Calculated properties

InGa3BP5 [R3m], (11-20) surface, 3.8 Å film by HISS => computed energy band gap 2.50 eV
Ni2PdP, (010) film, ~8 Å thick, indexed on the ordered crystal's axes by rev-vdW-DF2 => electronic density of states near the Fermi level (within about 0.2 eV) 0.643 states/eV per atom
chalcopyrite cadmium germanium phosphide, point defect Co_Ge, substitution level 1/8 by r2SCAN+rVV10 => substitutional energy 1.20 eV
Al2GaPAs2 [Immm, No. 71] by PET-OMAD-S (machine-learned potential) => lowest optical-branch frequency at the BZ center (negative for an imaginary mode) 72.98 cm^-1
A15 IrMo3, point defect Ta_Mo, 4.17% Ta substitution by r2SCAN+SOC (remark: doubtful: the cells may differ in a second way, such as a distortion that only some of them made, so their differences needn't come from the stated change) => electronic density of states near the Fermi level (within about 0.4 eV) 0.993 states/eV per atom
SnGe5 [P63mc, No. 186], point defect As_Ge (site 4 of 5), substitution level 1/40 by LDA (remark: doubtful: it includes the strain energy of another functional's geometry) => substitutional energy 0.36 eV
CsCl-type PdYb, point defect Pd_Yb⁰, 32-atom simulation cell by r²SCAN => average outward movement of the atoms coordinating the defect site -0.022 Å, displacement d_max of the most displaced host atom 0.160 Å
Sr2PtIn6 [P-3m1], (10-10) surface, 22.8 Å film by HSEsol => computed energy band gap 0.00 eV
Cu9ScMg2 [C2/m, No. 12], point defect Cu_Mg⁰, vs. pure elements, 36 atoms/cell by GGA-PBEsol => E_f 0.83 eV
ZrSc4Mg(101) surface [P4/mmm, No. 123], slab thickness = 12.4 Å by HSE06 (remark: doubtful: it includes the strain energy of another functional's geometry) => specific surface energy 1.34 J/m²
Ni3Mg(0001) surface [P63/mmc, No. 194], slab thickness = 4.1 Å by r²SCAN => electronic density of states near the Fermi level (within about 0.2 eV) 1.066 states/eV per atom, spin polarisation of the electronic states near the Fermi level -61.76 %, maximum atom-resolved spin moment 0.644 μ_B, M_orb for the most magnetic atomic species 0.049 μ_B
AlGaSc2N4 [P2/m, No. 10], point defect Sn_Al, substitution level 1/4 by GGA-PBEsol => substitutional energy 3.96 eV
Ni6Nb2Ta5 [R-3m, No. 166] by GGA-PBEsol => volume 14.0 Å^3/atom
Hf2CrN3 [I4/mmm], (001) surface, 6.6 Å film by HSEsol (remark: doubtful: this k-mesh is coarse for a metal) => electron work function 2.13 eV
PbCl2-type europium(II) chloride by GGA-PBEsol => a 7.362 Å, b-axis length 4.401 Å, lattice parameter c 8.831 Å, density 5.174 g/cm^3, average nearest-neighbour interatomic distance 2.899 Å, shortest interatomic distance d_min 2.858 Å [expt.: a = 7.526 Å (powder XRD, on the paper's own axes), density = 4.9 g/cm³ (PbCl2 type, 298 K, X-ray diffraction)]
AuO(110) surface [I41/a, No. 88], slab thickness = 9.6 Å by MS0 (remark: doubtful: the gap is so narrow that the bands may be crossed or inverted) => computed energy band gap 0.12 eV
Sn2GaTi6 [P31m, No. 157], point defect Ga_Sn⁰, 27-atom simulation cell by GGA-PBEsol => average outward movement of the atoms coordinating the defect site -0.072 Å, displacement d_max of the most displaced host atom 0.094 Å
Ir3Cr [Pm-3m, No. 221], point defect Si_Cr, substitution level 1/8 by HSE06 (remark: doubtful) => net spin magnetization integrated over the cell 9.754 μ_B
Al4CdSb4Se [Cm, No. 8] by GGA-PBEsol => effective mass of electrons 0.10 m_0
BiCa2S [R-3m, No. 166] by PET-OMat-S (machine-learned potential) => lowest optical-branch frequency at the BZ center (negative for an imaginary mode) 87.89 cm^-1
Ta2Zn3O8 [C2/c, No. 15], point defect Sb_Zn (site 2 of 2), substitution level 1/6 by r2SCAN+D3(BJ)-ATM (remark: doubtful: it includes the strain energy of another functional's geometry) => substitutional energy 3.67 eV
GaRhMg4 [I4/mcm, No. 140] by r²SCAN => a 6.510 Å, lattice parameter c 10.82 Å
Pd3Se2 [Cmcm], S substituting for Se (8-fold site), 1 in 12 by TM => electronic density of states near the Fermi level (within about 0.4 eV) 0.626 states/eV per atom
Rh6CaAs4 [P-6m2, No. 187], point defect P_As (9-fold site), substitution level 1/12 by r²SCAN => a 7.206 Å, lattice parameter c 3.763 Å, ⟨dNN⟩ (dopant site, 9-fold coordination) 2.458 Å, volume change per atom -0.861 %
AlNaSe2(100) surface [I4/mcm, No. 140], slab thickness = 3.8 Å by HSE06 => specific surface energy 0.14 J/m²
Pb3Cu2Ti3 [P-62m, No. 189] by r²SCAN => volume 18.8 Å^3/atom
K2NiF4-type barium orthostannate(100) surface, slab thickness = 4.2 Å by MS1 => EA 1.64 eV
CoRuMg2Sb2 [C2/c, No. 15], point defect V_Co⁰, 24-atom simulation cell by vdW-DF-cx => electronic density of states near the Fermi level (within about 0.4 eV) 0.588 states/eV per atom, net spin magnetization integrated over the cell 0.001 μ_B, maximum atom-resolved spin moment 0.001 μ_B
GaNiNb4 [P4/mcc, No. 124], point defect V_Ga⁰, vs. pure elements, 24 atoms/cell by r²SCAN => E_f 3.25 eV
wurtzite ZnSe [P6_3mc], boron atom occupying a zinc lattice site, sublattice concentration 1/18 by HSE06 (remark: doubtful: it includes the strain energy of another functional's geometry) => substitutional energy 4.28 eV
InGa3As4 [P3m1], Pb substituting for In, 1 in 4 by r²SCAN => substitutional energy 1.53 eV
Al2V2B [Amm2, No. 38] by GGA-PBEsol => electronic density of states near the Fermi level (within about 0.4 eV) 0.636 states/eV per atom